{"compound": "BaAgV2F11", "space_group": "I4/m, no. 87", "method": "PBE+U", "lattice parameter along the a axis [Å]": 8.120, "c-axis length [Å]": 11.69}
{"compound": "otavite (CdCO3)", "space_group": "R-3c", "system": "+1.5% biaxial strain in the (0001) plane", "observed": "unstrained CdCO3 (R-3c): a = 4.92, c = 16.295 Å (powder XRD); unstrained CdCO3 (calcite type (otavite), R-3c): density 5.0265 g/cm³ (299 K, X-ray diffraction)", "method": "DFT (PBEsol)", "lattice parameter along the a axis [Å]": 5.035, "c-axis length [Å]": 15.81, "ρ [g/cm3]": 4.950, "average nearest-neighbour interatomic distance [Å]": 1.499, "shortest bond length from C to its first coordination sphere [Å]": 1.296, "distance from C to its farthest first-shell neighbor [Å]": 1.296}
{"compound": "SnGeSe2", "space_group": "Pmc21", "system": "+1% uniaxial strain along [100]", "method": "rev-vdW-DF2", "lattice parameter along the a axis [Å]": 4.071, "unit cell dimension b [Å]": 4.411, "c-axis length [Å]": 11.30, "ρ [g/cm3]": 5.716, "average nearest-neighbour interatomic distance [Å]": 2.641, "shortest bond length from Sn to its first coordination sphere [Å]": 2.813}
{"compound": "PrAlGe", "space_group": "I41md", "observed": "a = 4.253, c = 14.641 Å (diffraction)", "method": "DFT (LDA)", "lattice parameter along the a axis [Å]": 4.155, "c-axis length [Å]": 14.58, "ρ [g/cm3]": 6.349, "average nearest-neighbour interatomic distance [Å]": 2.665}